Computed values

Calculations on Ru2Ag3As5 (space group P2_1/c) with r²SCAN+rVV10 yield a volume of 17.5 Å³ per atom.
Calculations on Ce2Fe3Ni (space group R-3m) with r²SCAN+rVV10 yield a density of 8.90 g/cm³, an energy above competing phases of 118 meV/atom, a cohesive energy of 4.74 eV/atom and a states at Fermi level of 1.12 per eV per atom.
Calculations on orthorhombic zinc tin nitride (space group Pna2_1) with r2SCAN yield a volume of 13.5 Å³ per atom.
With r2SCAN, we obtain for La2TiAu4O2 (space group I4/mmm) a density of 10.14 g/cm³, an energy above competing phases of 143 meV/atom, a cohesive energy of 5.19 eV/atom and a states at Fermi level of 0.35 per eV per atom.
With r2SCAN, we obtain for SrW5Ge3 (space group Pmma) a density of 11.96 g/cm³, an energy above competing phases of 97 meV/atom, a cohesive energy of 6.01 eV/atom and a states at Fermi level of 0.40 per eV per atom.
With r2SCAN, we obtain for YAuRu2O6 (space group Aea2) a largest atomic moment of 1.10 μB, a magnetisation of 0.00 T, a size of the spin polarisation at Fermi level of 0.00 % and a lead of parallel spins over the best other order of -132 meV per magnetic atom.
Calculations on Rb2KZrSeClF4 (space group P4mm) with r2SCAN yield an energy of formation of -2.95 eV per atom.
With PBEsol+DMFT at 600 K with a fixed double counting, paramagnetic, we obtain for vanadium digermanide (space group P6_222) (double counting: fixed, bands: pbesol, kelvin: 600) a paramagnet's gap by DMFT of 0.0 eV, a mass enhancement by DMFT of 1.30, an electronic heat capacity coefficient γ by DMFT, per formula unit of 8.6 mJ/(mol K²), a paramagnet's largest lasting local moment along one axis by DMFT of 0.30 μB and a largest instantaneous local moment along one axis by DMFT of 1.92 μB.
With r²SCAN+rVV10, we obtain for Cu2MoTe4 (space group I-42m) (no spin) a density of 6.31 g/cm³ and a cohesive energy of 3.59 eV/atom.
Calculations on Li5SiP3 (space group P2_1/c) with HSE06 yield a volume of 15.2 Å³ per atom.
Calculations on CoNiPd2Cu (space group I4mm) with r2SCAN yield an energy of formation of -0.01 eV per atom.
With r2SCAN, we obtain for Fe2IrBe (space group P42/mmc) a shear modulus of 85 GPa and a Young's modulus of 224 GPa.
With r²SCAN+U, we obtain for chromium(III) vanadate (space group P4_1) a volume of 10.0 Å³ per atom. Measurements on CrVO4 (Cmcm) find a volume of 11.38 Å³/atom (diffraction).
Calculations on the (001) facet of ZrRh4Ir (space group P4/mmm) with r2SCAN yield a surface energy of 2.57 J/m².
With HSE06+D3, we obtain for Cu3SnO5 (space group P1) a computed band gap of 3.09 eV.
With r²SCAN+rVV10, we obtain for RuIrTeO6 (space group P2_1/c) a largest atomic moment of 0.63 μB, a magnetisation of 0.00 T, a size of the spin polarisation at Fermi level of 0.00 % and a lead of parallel spins over the best other order of -73 meV per magnetic atom.
With r2SCAN, we obtain for Fe5CoPt2 (space group R-3m) a volume of 13.0 Å³ per atom.
Calculations on SrMo2O7 (space group Pa-3) with r2SCAN yield a density of 2.61 g/cm³, an energy above competing phases of 72 meV/atom and a cohesive energy of 5.71 eV/atom.
With r2SCAN, we obtain for LaPtNbO6 (space group P2_1/c) an energy of formation of -2.44 eV per atom.
With PBEsol+DMFT at 600 K with a fixed double counting, paramagnetic, we obtain for C14 TiMn2 a paramagnet's gap by DMFT of 0.0 eV, a mass enhancement by DMFT of 1.94, an electronic heat capacity coefficient γ by DMFT, per formula unit of 25.3 mJ/(mol K²), a largest instantaneous local moment along one axis by DMFT of 2.34 μB and a paramagnet's largest lasting local moment along one axis by DMFT of 1.02 μB.
With r2SCAN, we obtain for SrVO3F (space group R3) a volume of 14.5 Å³ per atom.
With r2SCAN, we obtain for Sr2MgAlN3 (space group P21/c) an energy of formation of -1.07 eV per atom.
With r2SCAN, we obtain for SrMo2SnAs6 (space group P-1) a volume of 21.5 Å³ per atom.
Calculations on Bi2Ge2Te2Se3 (space group P-3m1) with vdW-DF3-opt2 yield a density of 6.95 g/cm³ and an energy above competing phases of 25 meV/atom.